{"compound": "CrSi2", "space_group": "Fm-3m", "method": "r2SCAN meta-GGA", "cell volume per atom [Å3/atom]": 15.4, "measured": "CrSi2 (P6422): volume 12.02 Å³/atom (diffraction)"}